Simulation summary

Cu2O (Pn-3m), +6.75% shear strain between [001] and [110] | PW91 | calculated E<sub>g</sub> 0.56 eV; vs measured: unstrained Cu2O (cuprite, Pn-3m): band gap 2.1 eV
La<sub>2</sub>CdS<sub>4</sub> (No. 227), constrained to the Lu<sub>2</sub>CdS<sub>4</sub> lattice | optB88-vdW | calculated E<sub>g</sub> 0.81 eV; vs measured: unstrained La2CdS4 (alloy, I-43d): band gap 2.6 eV (300 K, optical)